Computed values

Compound	Space group	Method	Formation energy [eV per atom]	observed
Ca2Pd2Sb	Fdd2	r2SCAN meta-GGA	-0.9	-
Cu8Hg3WSi4Te8Se8	P1, No. 1	r²SCANh	-0.2	-
Ca2AuP	R-3m, No. 166	r²SCAN+rVV10	-1.0	-
neodymium orthoferrite (NdFeO3)	-	r²SCANh	-2.8	formation enthalpy = -1360 kJ/mol (compiled experimental thermochemistry)